Calculated properties

We ran PET-OMAD-S+D3(BJ) (machine-learned potential) on W3MoS8 (P-6m2) (+4.5% biaxial strain in the (0001) plane, other dimensions held) and found that its ΔE vs. the undeformed cell is 61.97 meV/atom and its mean in-plane stress (negative in compression) is 12.24 GPa.
When Ge (Ia-3) (at 8 GPa) is calculated with Tersoff (force field), the cell volume per atom is 19.2 A^3/atom. As measured, Ge (Fd-3m) at ambient pressure has a volume of 22.64 Å³/atom (298 K, diffraction).
When ZrSnSe₄ (Imma, #74) (+1% (100) biaxial strain) is calculated with MACE-MPA-0 (machine-learned potential), the cell volume per atom is 28.7 A^3/atom.
We ran PBEsol+D4 on rock-salt CaO (Fm-3m) (+1% biaxial strain in the (001) plane) and found that its cell volume per atom is 13.6 A^3/atom. Measurements on unstrained CaO (Fm-3m) find a volume of 13.91 Å³/atom (diffraction).
When a sheet of In6TeS5 (+1.5% uniaxial strain along a shortest lattice vector, other dimensions held) is calculated with SevenNet-0 (machine-learned potential), the ΔE vs. the undeformed cell is 0.923 meV/atom and the 2D uniaxial stress σ (positive in tension) is 0.565 N/m.
When an ultrathin sheet of VFeCl₆ is calculated with PBEsol, the E_f is -1.06 eV per atom.
We ran PBE0 on SrAl₂PbO₆ (R32, #155) (under 12 GPa) and found that its calculated minimum direct band gap is 1.801 eV.
When ScInAl₂As₄ (P4/mmm, #123) is calculated with PBEsol, the density of states within about 0.2 eV of the Fermi energy is 0.308 states/eV per atom.
When LuYCo4 (F-43m) (spins ferromagnetic) is calculated with WC, the net spin moment is 0.62 μB/atom.
We ran PBE on FeRuP (Amm2, #38) (constrained to the FeCoP lattice) and found that its density of states within about 0.2 eV of the Fermi energy is 0.729 states/eV per atom, its degree of spin polarisation around EF is 48.27 % and its largest local spin magnetic moment μ_spin is 1.596 μ_B.
We ran MACE-MPA-0+D3(BJ) (machine-learned potential) on ScSi2NbO8 (I-4m2) (remark: without LO-TO splitting) and found that its highest Γ-point phonon frequency is 996 cm⁻¹.
We ran PBEsol on SrIn₂P₂ (P6₃/mmc, #194) (+1.5% uniaxial deformation along [0001]) and found that its hole conductivity effective mass (directional harmonic mean) is 0.089 m_e, its ΔE vs. the undeformed cell is 1.613 meV/atom and its longitudinal stress in uniaxial tension (+) or compression (−) is 1.368 GPa.